First-principles data

Ti₃NbPd₈ (space group C2/m, no. 12); r2SCAN (remark: doubtful: this method may have relaxed the cell to another structure than the given one); bulk modulus: 182 GPa
C49 TiSi2 (space group Cmcm), -1% biaxial strain in the (100) plane; SevenNet-0 (machine-learned potential); lowest zone-centre optic mode frequency (negative when imaginary): 101.1 cm^-1
CsCl-type RhMg; PBEsol; calculated density: 7.206 g/cm^3; mean nearest-neighbour distance: 2.670 angstrom; length of lattice vector a: 3.083 angstrom; mean distance between the magnesium site and the 8 closest atoms: 2.670 angstrom [experiment: a = 3.099 Å (CsCl type, 298 K)]
HfSn₃S₃Se₅ (space group P3m1, no. 156), +1.5% [11-20] uniaxial strain; SevenNet-0+D3(BJ) (machine-learned potential); V/N: 24 Å³ per atom
SrCdS2O8 (space group R-3); HSE06+BSE; binding energy E_bind of the lowest momentum-direct exciton: 0.889 eV; n_BSE(589 nm): 1.765
Mn₂OsC₆As₆ (space group P-31m, no. 162); r2SCAN+SOC; net magnetization: 0.7 Bohr magnetons per atom
ScMoV₄ (space group F-43m, no. 216); optB88-vdW; ΔEf: 0.1 eV per atom
Na₂HgSiS₄ (space group I-42m, no. 121); vdW-DF3-opt2; elastic constant C11: 47.91 GPa; elastic constant C12: 39.01 GPa; elastic constant C13: 29.51 GPa; elastic constant C33: 62.58 GPa; elastic constant C44: -0.50 GPa
LaIr₅Al₂ (space group I4/mmm, no. 139); PET-OMat-S (machine-learned potential); elastic constant C44: 96.09 GPa; Voigt-Reuss-Hill Poisson ratio ν_VRH: 0.286; longitudinal sound velocity vl (polycrystalline): 4.586 km/s; aggregate shear-wave velocity VS: 2.510 km/s; θD^el: 331.1 K
Al₂BiSbO₈ (space group Immm, no. 71); SOGGA11 (remark: doubtful); one-third of the trace of the high-frequency dielectric tensor: 4.405; n∞ (orientational average): 2.099
BeTe (space group F-43m), +2.4% biaxial strain in the (110) plane; HSE12s; calculated band gap Eg: 2.6 eV [experiment: unstrained BeTe (zincblende, F-43m): band gap 2.7 eV]
CaMg₂Sb₂O₈ (space group P-3, no. 147); optPBE-vdW; V/N: 17 Å³ per atom